compound & space group & case & functional & remark & result & lab value \\
\hline
Nb9 Se1 & No. 11 & - & r2SCAN & - & net magnetic moment μ 0.00 Bohr magnetons per atom & - \\
Sr3Ge2O4Te3 & R3m & - & DD-r2SCANH with spin-orbit coupling & - & calculated electronic band gap 2.83 eV & - \\
Mn2 O4 Pd1 & No. 74 & - & r2SCAN & - & net magnetic moment μ 0.87 Bohr magnetons per atom & - \\
F4 Mn1 Na1 & No. 14 & - & r2SCAN & - & mean atomic volume 12.9 Å3/atom & volume 12.81 Å³/atom (diffraction) \\
Gd1 I6 Y1 & No. 148 & - & r2SCAN+rVV10 & - & net magnetic moment μ 0.88 Bohr magnetons per atom & - \\
F3 Li4 O2 V1 & No. 194 & - & r2SCAN+rVV10 & - & density 3.57 g/cm³; energy relative to the most stable decomposition products 6 meV atom⁻¹; E_coh 4.95 eV/atom & - \\
Cl4 Cs2 K1 Li1 & No. 122 & - & r2SCAN+rVV10 & - & mean atomic volume 32.1 Å3/atom & - \\
Ce2B3C5 & Amm2 & - & r2SCAN & - & maximum local magnetic moment 0.83 Bohr magnetons; net magnetization 0.00 T; magnitude of the spin polarisation of the Fermi-level density of states 0.0 %; magnetic energy difference ΔE = E_other − E_FM (lowest-energy other order) -11 meV per magnetic atom & - \\
Sr4MnO5 & Pmmm & - & PBE & - & ΔH_f -2.48 eV/atom & - \\
MgGeO3 ilmenite & - & - & PBE0 & - & ΔH_f -2.21 eV/atom & MgGeO3 (phase not stated): formation enthalpy -1208.3 kJ/mol (298 K) \\
anatase TiO2 & I41/amd & - & r2SCAN & - & calculated electronic band gap 2.52 eV & band gap 3.29 eV (anatase) \\
Au3 Eu1 Na1 P2 & No. 166 & - & r2SCAN & - & maximum local magnetic moment 6.86 Bohr magnetons; net magnetization 0.48 T; magnitude of the spin polarisation of the Fermi-level density of states 93 %; magnetic energy difference ΔE = E_other − E_FM (lowest-energy other order) 5 meV per magnetic atom & - \\
KTi3Cl6 & P-31m & - & r2SCAN+rVV10 & - & density 2.69 g/cm³; energy relative to the most stable decomposition products 100 meV atom⁻¹; E_coh 4.13 eV/atom & - \\
KAuTe & P63/mmc & - & rev-vdW-DF2 & - & ΔH_f -0.66 eV/atom & - \\
CdTi(BO3)2 & R-3c & - & r2SCAN & - & K_0 154 GPa & - \\
Cd1 Mg5 S6 & No. 164 & - & r2SCANh & - & calculated electronic band gap 3.14 eV & - \\
Be1 Mn2 Si3 & No. 109 & - & r2SCAN & - & density 5.35 g/cm³; E_coh 4.32 eV/atom & - \\
Cu4TiS4 & R3m & - & PBE & - & calculated electronic band gap 0.39 eV & - \\
Ag1 Cu1 S1 & No. 63 & - & r2SCAN & - & mean atomic volume 18.3 Å3/atom & volume 18.00 Å³/atom (diffraction) \\
RbInSe2 & I4/mcm & - & PBE & - & calculated direct gap E_g^dir 1.71 eV & - \\
Ba1 Co1 I1 O6 & No. 12 & - & r2SCAN+U & - & maximum local magnetic moment 2.95 Bohr magnetons; net magnetization 0.00 T; magnetic energy difference ΔE = E_other − E_FM (lowest-energy other order) -10 meV per magnetic atom & - \\
Bi4 Pd3 Sm3 & No. 220 & compare: mixture & LDA & 4f levels left out & LDA equilibrium volume 23.72 Å3/atom; E_form calculated within the LDA -0.839 eV/atom & - \\
Cs4Th3O8 & R-3m & - & PBE & - & net magnetic moment μ 0.00 Bohr magnetons per atom & - \\
Br4 Cs2 I2 Sn1 & No. 139 & gap: G0W0, wavelength: 450, thickness: 500 & r2SCAN+rVV10 with independent particles and G0W0's gap & - & polarization anisotropy of the absorption onset 0.06 eV; absorption coefficient at 450 nm 0.03 per μm; theoretical maximum solar cell efficiency for a film 500 nm thick 3.6 %; high-frequency dielectric constant ε_∞ in the independent-particle approximation 3.58 & - \\
Ba8 Hg2 I2 O7 & No. 21 & - & HSE06 & - & calculated direct gap E_g^dir 1.97 eV & - \\
rhombohedral LaOF & - & - & HSE06 & - & mean atomic volume 15.9 Å3/atom & volume 15.96 Å³/atom (diffraction) \\
Hf3 N4 & No. 215 & - & PBE & - & mean atomic volume 16.8 Å3/atom & Hf3 N4 (I-43d): volume 10.75 Å³/atom (diffraction) \\
Be4 Co1 Cr1 & No. 216 & - & r2SCAN & - & calculated electronic band gap 0.00 eV & - \\
Cu1 K1 Mg1 S2 & No. 119 & - & r2SCAN & - & net magnetic moment μ 0.00 Bohr magnetons per atom & - \\
Ag1 Br1 P4 & No. 4 & - & r2SCAN & - & net magnetic moment μ 0.00 Bohr magnetons per atom & - \\
Ge1 H2 Sr3 & No. 63 & - & r2SCANh & - & calculated electronic band gap 0.99 eV & - \\
Ag2 Ni1 O2 & No. 12 & - & r2SCAN+rVV10 & the magnetic order is undecided & maximum local magnetic moment 0.89 Bohr magnetons; net magnetization 0.00 T; magnitude of the spin polarisation of the Fermi-level density of states 0.0 %; magnetic energy difference ΔE = E_other − E_FM (lowest-energy other order) -1 meV per magnetic atom & - \\